crystal; space group; system; method; calculated band-gap energy [eV]; experimental value
scandium(III) nitride (ScN); P63/mmc; +1.12% shear, axes [0001] and [1-100]; vdW-DF-cx; 0.37; unstrained ScN (rock salt, Fm-3m): band gap = 1.2 eV (ARPES)